Calculated properties

ordered Ta₀.₅Nb₀.₅N (space group P6̄m2), P6̄m2 configuration, 25% heteroatomic pairs by DFT-PBE -> a-axis length 2.956 angstrom, lattice parameter c 5.783 angstrom, crystallographic density Dx 11.46 g cm⁻³, mean nearest-neighbour distance 2.234 angstrom
Ti₂AlN MAX phase, under biaxial strain of -2% in the (0001) plane by DFT-r2SCAN -> mean density of states in a window of roughly ±0.2 eV centred on EF 0.435 states/eV per atom
Ru2Cu3 (space group R-3m) by SevenNet-l3i5 (machine-learned potential) -> polycrystalline shear modulus in the Voigt-Reuss-Hill approximation 48.81 GPa, Young's modulus E in the Hill approximation 133.9 GPa, C11 276.4 GPa, C12 151.3 GPa, C13 109.8 GPa, C33 274.4 GPa
GeBi₂Sb₂Te₇ (space group P3m1) by rVV10 -> mean atomic volume 33.9 A^3/atom
ordered Si₀.₅Ge₀.₅ (space group Cm) by DFT-PBE -> compression modulus 75 GPa
Sb2Te3, sheet by PET-OMat-S (machine-learned potential) (remark: without LO-TO splitting) -> highest Γ-point phonon frequency 169 cm^-1
ordered Sn₀.₂₅Ge₀.₇₅ (space group P6₃mc), under biaxial strain of +1% in the (0001) plane by MACE-MPA-0 (machine-learned potential) -> lowest zone-centre optic mode frequency (negative when imaginary) 42.01 cm^-1
TlPb (space group R-3m) by DFT-PBE -> Fermi-level density of states 0.480 states/eV per atom, mean magnitude of the group velocity on the Fermi surface 10.89 10⁵ m/s, polycrystalline shear modulus in the Voigt-Reuss-Hill approximation 8.43 GPa, Young's modulus E in the Hill approximation 23.34 GPa, C11 48.63 GPa, C12 27.88 GPa
Ag (space group Fm-3m) by vdW-DF-C09 -> mean atomic volume 16.8 A^3/atom; vs measured: volume = 17.06 Å³/atom (diffraction)
zinc-blende ZnSe (space group F-43m), +2% uniaxial strain along [111] by B3PW91 -> theoretical band gap 2.43 eV; vs measured: unstrained ZnSe (F-43m): band gap = 2.7 eV (bulk)
HfMo2N3 (space group Immm) by r2SCAN+rVV10 -> theoretical band gap 0.00 eV
IrHf2VO8 (space group Cmm2) by MACE-MPA-0 (machine-learned potential) -> compression modulus 214 GPa
CsTlI₂ (space group P3̄m1) by GW (G0W0@PBE) -> theoretical Eg (direct) 4.514 eV
SnBiSbTe₄, ultrathin sheet, εyy = +3%, other strain components zero, y in-plane and ⊥ shortest lattice vector by DFT-PBE -> strain energy per atom 4.800 meV/atom, in-plane uniaxial stress (+ tensile, − compressive) 2.128 N/m
Li2GeS3 (space group Cc) by DFT-HSE06 -> theoretical band gap 3.66 eV
CdSnSeTe (space group R3m) by DFT-PBEsol -> mean density of states in a window of roughly ±0.2 eV centred on EF 0.186 states/eV per atom, mean magnitude of the group velocity on the Fermi surface 5.265 10⁵ m/s